| Compound | Space group | Case | Theory | Cell volume per atom [Å3/atom] | experiment |
|---|---|---|---|---|---|
| Ag8Cu7Al | P3m1 | - | PET-OMat-S (machine-learned potential) | 15.2 | - |
| BaAu2Se2 | I4/mmm | - | DFT (PBE) | 25.1 | - |
| Al3V3N8 | Pm | +0.5% biaxial strain in the (100) plane | DFT (PBEsol) | 11.8 | - |
| RhCo | P-6m2 | -2% biaxial strain in the (0001) plane | DFT (PBE) | 12.5 | - |
| Ta2WMo2 | I4mm | +1.5% biaxial strain in the (001) plane | EAM (force field) | 16.8 | - |
| GaAlO3 | R-3c | - | r2SCAN meta-GGA | 9.2 | - |
| Na3Hg | Fm-3m | - | DFT-LDA | 24.2 | - |
| bcc sodium | - | at 2 GPa | PW91 | 30.7 | Na (Im-3m) at ambient pressure: volume = 37.71 Å³/atom (5 K, diffraction) |